First-principles data

LuTaO4 [I41/a] by r²SCAN -> static dielectric constant κ 22.0; vs experimental value: LuTaO4 (M'-type fergusonite, P2/a, P2/c): static permittivity = 16.2 (ceramic, 300 K, infrared reflectivity fit)
purple plague (gold dialuminide) [Fm3̄m] by SevenNet-l3i5 (machine-learned potential) -> atomic volume 18.6 A^3/atom; vs experimental value: volume = 18.00 Å³/atom (diffraction)